| compound | space group | system | method | remark | result | expt. |
|---|---|---|---|---|---|---|
| tetragonal YScIn$_2$N$_4$ | P4/mmm | +3.6% (001) biaxial strain | optB86b-vdW | doubtful | frequency of the lowest Γ-point optical mode (negative values denote imaginary frequencies) -171.7 cm^-1 | - |
| trigonal MgZn$_3$Se$_3$Te | P3m1 | - | AM05 | without LO-TO splitting | top zone-centre optical mode 305 cm^-1 | - |
| IrRhHgGa | F-43m | - | MN12-L | - | near-Fermi-level density of states (DOS, window half-width ≈ 0.2 eV) 0.341 states/eV per atom; mean magnitude of the group velocity on the Fermi surface 6.580 10⁵ m/s | - |
| In3Al2As3Bi2 | R3m | - | PBEsol | - | frequency of the lowest Γ-point optical mode (negative values denote imaginary frequencies) 19.74 cm^-1 | - |
| tetragonal In$_6$P$_2$As$_3$Sb | P$\bar{4}$m2 | - | PET-OMAD-S+D3(BJ) (machine-learned potential) | - | formation enthalpy -0.10 eV/atom | - |
| Fe3PbSb2 | P-6m2 | - | MACE-MPA-0 (machine-learned potential) | without LO-TO splitting | top zone-centre optical mode 179 cm^-1 | - |
| monoclinic Sn$_2$PtS$_4$Se$_2$ | C2/m | -1% (100) biaxial strain | r2SCAN | - | calculated smallest valence-to-conduction band gap at the same k-point 1.333 eV | - |
| cubic ScTiNi$_4$ | F$\bar{4}$3m | - | PET-OMat-S (machine-learned potential) | - | bulk modulus K 160 GPa | - |
| trigonal As$_2$GaN$_3$ | P3m1 | - | PBEsol | - | frequency of the lowest Γ-point optical mode (negative values denote imaginary frequencies) -25.54 cm^-1 | - |
| monoclinic Mg$_2$ZnN$_2$ | C2/m | - | PBEsol | - | calculated E$_g$ 0.60 eV | - |
| LuSbO4 | I41/a | - | HISS | - | CBM effective mass 0.40 m_e | - |
| cubic zirconium trialuminide | - | at 12 GPa | LDA | - | volume per atom 15.1 A^3/atom | ZrAl3 (I4/mmm) at ambient pressure: volume 17.28 Å³/atom (diffraction) |
| Pd2Al3Sn | Pn-3m | - | r2SCAN | - | volume per atom 18.4 A^3/atom | - |
| spinel ZnIn2O4 | Fd-3m | - | PBEsol | - | formation enthalpy -1.57 eV/atom | - |
| hexagonal ZrNi$_3$Si$_2$ | P6/mmm | - | BEEF-vdW | - | formation enthalpy -0.63 eV/atom | - |
| tetragonal PdCuBiO | P4/nmm | - | PBEsol | - | near-Fermi-level density of states (DOS, window half-width ≈ 0.2 eV) 0.461 states/eV per atom; C$_{11}$ 134.9 GPa; C$_{12}$ 96.86 GPa; C$_{13}$ 18.36 GPa; C$_{33}$ 34.54 GPa; C$_{44}$ -2.14 GPa | - |
| tetragonal Zr$_2$TaIn | P4/mmm | - | HSE06 | - | bulk modulus K 116 GPa | - |
| orthorhombic BaLaAgS$_3$ | Cmcm | under uniaxial strain of -3% in the [001] direction | r2SCAN+SOC | - | E(ε) − E(0) 5.829 meV/atom; σ (uniaxial, tension positive) -2.387 GPa | - |
| rhombohedral Zr$_3$O | R$\bar{3}$c | - | PET-MAD-S 1.6 (machine-learned potential) | - | volume per atom 18.0 A^3/atom | volume 17.83 Å³/atom (diffraction) |
| monoclinic Sc$_4$Se$_4$TeS | C2/m | - | HSE06 | doubtful: it includes the strain energy of another functional's geometry | alloy formation enthalpy from the Immm parent compounds Sc$_2$Se$_2$Te and Sc$_2$Se$_2$S 27.98 meV/atom | - |
| tetragonal YGe$_2$NbO$_8$ | I$\bar{4}$ | - | CAM-B3LYP | without LO-TO splitting | top zone-centre optical mode 823 cm^-1 | - |
| tetragonal ScPtPd$_2$ | P4/mmm | at 15 GPa | HSE06 | without LO-TO splitting | top zone-centre optical mode 248 cm^-1 | - |
| trigonal Al$_6$PAs$_3$Sb$_2$ | P3m1 | - | r2SCAN | - | CBM effective mass 0.18 m_e | - |
| tetragonal Ba$_2$CuO$_2$F$_2$ | I4/mmm | under +1.8% shear between [110] and [001] | TM | - | near-Fermi-level density of states (DOS, window half-width ≈ 0.2 eV) 0.107 states/eV per atom | - |
| TiVGe | I4/mmm | - | r2SCAN+SOC | doubtful: it includes the strain energy of another functional's geometry | formation enthalpy -0.64 eV/atom | - |
| Co2P2SeS | P21 | - | HSEsol | - | calculated E$_g$ 1.84 eV | - |
| tetragonal Ti$_4$AuCu | P4/mmm | - | r2SCAN | - | formation enthalpy -0.25 eV/atom | - |
| NbCoCuAl | F-43m | - | r2SCAN-L | - | formation enthalpy -0.27 eV/atom | - |
| Al7As2Sb5 | R3m | - | r2SCAN | - | calculated smallest valence-to-conduction band gap at the same k-point 0.781 eV | - |
| orthorhombic Cd$_3$S$_2$Se | Cmc2$_1$ | - | PET-OMat-S+D3(BJ) (machine-learned potential) | - | formation enthalpy -0.64 eV/atom | - |
| Zn4Se3Te | Pmm2 | - | LDA | without LO-TO splitting | top zone-centre optical mode 252 cm^-1 | - |
| tetragonal RbScO$_2$ | P4/nmm | at 3 GPa | r2SCAN | - | crystal density 4.011 g/cm3; mean nearest-neighbour (NN) spacing 2.153 Å; smallest separation between any scandium atom and another atom 1.845 Å | - |